First-principles data

PbSnTe2 in R-3m, rhombohedral was studied in LDA, where its elastic constant C33 equals 74.67 GPa, its elastic constant C44 equals 52.53 GPa, its Poisson's ratio (Hill average) equals 0.225, its longitudinal speed of sound in a polycrystal equals 3.474 km/s, its transverse speed of sound in a polycrystal equals 2.070 km/s and its elastic Debye temperature equals 216.5 K. In the lab, Pb0.50Sn0.50Te (alloy, NaCl type, Fm-3m) shows a Debye temperature of 181.7 K (6.8e+19 carriers per cm³, from elastic constants). Within r²SCAN, Cu4FeAs2O10 in P-1, triclinic is found to have a largest spin moment on one atom of 4.020 μB. zinc-blende InP in F-43m was studied in PW91, where its volume equals 26.5 Å³/atom. In experiments on it, the volume is 25.41 Å³/atom (diffraction). SnSSe in P21/m, monoclinic was studied in optB88-vdW, where its volume equals 25.5 Å³/atom. Within GGA-PBE, ordered Ge0.875Si0.125 in Amm2, orthorhombic is found to have a volume of 23.5 Å³/atom. In2AlAs3 in Imm2, orthorhombic (at the lattice parameters of In2AlP3) was studied in GGA-PBEsol, where its lowest optical phonon at the zone centre (negative if imaginary) equals 38.81 cm⁻¹. ordered In0.25Ga0.25Al0.5P in Pm, monoclinic (uniaxial ε_[010] = +1.5%, ε_⊥ = 0) was studied in HSE06@PBE, where its calculated band gap equals 2.18 eV. Within GGA-PBEsol, a sheet of V2MoReSeS7 (on the lattice of W2MoReSeS7) is found to have a magnetic moment of 0.08 μB/atom. Within r²SCAN, spinel CoFe2O4 is found to have a magnetic moment of 0.99 μB/atom. When it is measured, the saturation moment per atom is 0.529 μB (spinel, 0 K). Within PBE+D3(BJ), cubic SrF2 (ε_biax = -1.6% in the (110) plane) is found to have an electron effective mass of 0.51 m_e. Within GGA-PBEsol, ordered Sc0.5In0.5N in R-3m, rhombohedral (ε_biax = -2% in the (10-10) plane) is found to have a lowest optical phonon at the zone centre (negative if imaginary) of 143.3 cm⁻¹. willemite-II Si3N4 in I-43d (+0.5% biaxial strain in the (111) plane) was studied in SevenNet-l3i5+D3(BJ) (machine-learned potential), where its volume equals 9.6 Å³/atom. Measurements on unstrained Si3N4 (P63/m) find a volume of 10.39 Å³/atom (200 K, diffraction).